Calculated properties

MnFeInGa [Pmmm, no. 47] (-2% (010) biaxial strain) was studied in PBEsol+DMFT, where its largest lasting moment of a d shell in the paramagnet equals 3.200 μB and its largest instantaneous moment of a d shell equals 3.422 μB.
hexagonal HfB2 was studied in HISS, where its volume equals 9.8 Å³ per atom. In the lab, it shows a volume of 9.90 Å³/atom (diffraction).
Within PET-MAD-S 1.6 (machine-learned potential), MgHfRuCu [F-43m, no. 216] (remark: without LO-TO splitting) is found to have a top optical phonon of 294 cm⁻¹.
Within r2SCAN, Sc2SbAsO6 [R3m, no. 160] (-0.8% (10-10) biaxial strain) is found to have a calculated band gap of 4.21 eV.
Within PET-MAD-S 1.6 (machine-learned potential), cubic SrF2 (shear strain of +3% between the [001] and [110] directions) is found to have an energy relative to the unstrained cell of 1.570 meV/atom and a shear stress of 1.042 GPa.
Mg3Zn4Te7 [R3m] was studied in HSE06, where its calculated smallest direct gap equals 2.307 eV.
Within SevenNet-l3i5 (machine-learned potential), LiRuSb2O6 [R3, no. 146] (remark: doubtful: it relaxed to a cell whose proportions differ from the given one's by over 8%) is found to have a shear modulus (Hill average) of 33.49 GPa, a Young's modulus (Hill average) of 86.84 GPa, an elastic constant C11 of 151.1 GPa, an elastic constant C12 of 70.38 GPa, an elastic constant C13 of 42.85 GPa and an elastic constant C33 of 76.78 GPa.
MgInCl3 [Pm-3m, no. 221] was studied in r2SCAN, where its lattice constant a equals 4.973 Å, its density equals 3.314 g/cm³, its mean distance to the nearest neighbour equals 2.692 Å and its mean distance from Cl to its 2 nearest neighbours equals 2.487 Å.
Within PBEsol, HfTi2Cr [Immm] is found to have an energy of formation of 0.04 eV per atom.
MgPt6Ag [Fm-3m, no. 225] was studied in rSCAN, where its volume equals 15.5 Å³ per atom.
TiHfTaGe6 [P2] (at 4.5 GPa) was studied in LDA, where its density of states within about 0.2 eV of the Fermi level equals 0.299 states/eV per atom.
Within LDA, MnTe [Cmc21] (+1.6% uniaxial strain along [100]) is found to have a largest spin moment on one atom of 4.479 μB. In experiments on unstrained MnTe (NiAs type, P63/mmc), the ordered moment is 5 μB (for Mn).
Zn4STe3 [Pmm2, no. 25] was studied in r2SCAN, where its static permittivity equals 10.5.
TiPd2Sn [I4/mmm, no. 139] was studied in PBEsol, where its volume equals 16.2 Å³ per atom.
Cs4HCl2Br [P2/m, no. 10] was studied in PBEsol0, where its calculated smallest direct gap equals 4.997 eV.
BaCaS2O8 [R-3, no. 148] was studied in PBEsol, where its hole mass (harmonic mean over directions) equals 2.334 m_e, its shear modulus (Hill average) equals 26.42 GPa, its Young's modulus (Hill average) equals 67.52 GPa, its elastic constant C11 equals 90.14 GPa and its elastic constant C12 equals 36.56 GPa.
LaScP [I4/mmm, no. 139] was studied in PET-OMAD-S (machine-learned potential), where its elastic constant C44 equals 23.93 GPa, its Poisson's ratio (Hill average) equals 0.269, its longitudinal speed of sound in a polycrystal equals 4.917 km/s, its transverse speed of sound in a polycrystal equals 2.764 km/s and its elastic Debye temperature equals 324.2 K.
Within HISS, AlInNb2O8 [P2, no. 3] is found to have a calculated band gap of 5.79 eV.
LiSr2AgAs2 [P-6m2] was studied in r2SCAN, where its mean electron mass equals 0.07 electron masses.
Within PBEsol, NiAs-type AlAs is found to have a density of states within about 0.2 eV of the Fermi level of 0.207 states/eV per atom and a mean Fermi velocity of 6.626 10⁵ m/s.
Within HSE06, Cd5OS4 [I-4m2] is found to have a calculated smallest direct gap of 1.711 eV.
Within HSE06, InGa2BP4 [R3m, no. 160] is found to have a calculated smallest direct gap of 0.904 eV.
CuAgGa2Br8 [C2, no. 5] was studied in HSE06, where its calculated band gap equals 3.48 eV.
Within PET-MAD-S 1.6+D3(BJ) (machine-learned potential), FrBe2BO3F2 [R32, no. 155] (+2% (0001) biaxial strain) is found to have an energy relative to the unstrained cell of 7.174 meV/atom and a mean in-plane stress, positive in tension of 4.051 GPa.